Calculated properties

| Crystal | Space group | Method | Volume [Å³/atom] | experimental value |
|---|---|---|---|---|
| LaNi2P2 | I4/mmm | DFT (r2SCAN) | 16 | volume 15.47 Å³/atom (diffraction) |
| Sr3Co(CN)3 | P63/m | DFT (r2SCAN) | 18 | - |